DFT results

compound; space group; observed; functional; remark; formation enthalpy [eV/atom]
CdCl2-type CoCl2; -; formation enthalpy = -313 kJ/mol, or -1.08 eV/atom (CdCl2 type); r2SCAN+U+rVV10; -; -1.06
YbAgGe; P-62m; -; PBE+D3; -; -0.55
YTe3; Cmcm; -; B3LYP; it relaxed far from the starting structure; -0.99
Na2WO4; Fd-3m; formation enthalpy = -1545 kJ/mol, or -2.287 eV/atom (reaction calorimetry); PBE; -; -2.17
perovskite LaInO3; -; -; r2SCANh; -; -2.82
Ag2In2GeSe6; Cc; -; PBEsol; -; -0.33
CaAl2Si2O7(OH)2·H2O; Cmcm; formation enthalpy = -4858.5 kJ/mol for CaAl2Si2O8(H2O)2 (lawsonite); vdW-DF-cx; -; -2.45
CsAg5Te3; P42/mnm; -; LDA; -; -0.26
cubic LaH2; -; formation enthalpy = -48.3 kcal/mol (298 K); MS2; -; -0.74
russellite Bi2WO6; -; formation enthalpy = -1441 kJ/mol (oxide-melt solution calorimetry); HSE06; -; -1.65
PrPt; Pnma; PrPt (Cmcm): formation enthalpy = -206.9 kJ/mol (298 K, high temperature calorimetry); HSE06, corrected for spin-orbit coupling; -; -1.21
spinel ZnGa2O4; -; -; r2SCAN+D3; -; -2.04
vulcanite CuTe; Pmmn; formation enthalpy = -6 kcal/mol, or -0.13 eV/atom (298 K); revPBE; it relaxed far from the starting structure; -0.09
CsSbSe2; P2_1/c; -; r2SCAN+rVV10; -; -0.85
rock-salt LaP; Fm-3m; formation enthalpy = -72.2 kcal/mol (NaCl type); PBE0; -; -1.83
FeTe2O5Br; P2_1/c; -; HSEsol; -; -1.15
Gd-211 (BaGd2CuO5); -; -; r2SCAN+U; -; -2.99
orthorhombic LaRhO3; -; -; vdW-DF2; -; -2.47
rhombohedral perovskite CsGeBr3; -; -; AM05; -; -1.10
orthorhombic VIr; -; -; r2SCAN+rVV10; -; -0.60
B2 RuGa; Pm-3m; formation enthalpy = -70.8 kJ/mol (give or take 0.024, by direct synthesis calorimetry); r2SCAN+D4; -; -0.35
LiCaAlF6; P-31c; -; r2SCAN+D4; -; -3.89
monoclinic TlGaSe2; -; -; RPBE; it relaxed far from the starting structure; -0.59
orthorhombic WTe2; -; formation enthalpy = -38 kJ/mol (single crystal, 298.15 K, fluorine combustion calorimetry); r2SCAN, corrected for spin-orbit coupling; -; -0.10
W5B21; P6_3/m; -; AM05; -; -0.26
VAu2; Cmcm; -; vdW-DF2; -; -0.01
chalcopyrite CuAlSe2; I-42d; -; RPBE; -; -0.58
Cd12Ge17B8O58; P-4; -; PBE; -; -1.67
η-AuSn4; Ccce; AuSn4 (η, PtSn4 type, Aea2): formation enthalpy = -39.5 kJ/mol; r2SCAN+D4; -; 0.01
KCN; Pmmn; KCN (Fm-3m): formation enthalpy = -113 kJ/mol (298 K); HSE06; -; -0.28
Ba2B6O9(OH)4; P21; -; rVV10; -; -2.38
Nd3Ni13B2; P6/mmm; -; r2SCAN+D3; -; -0.34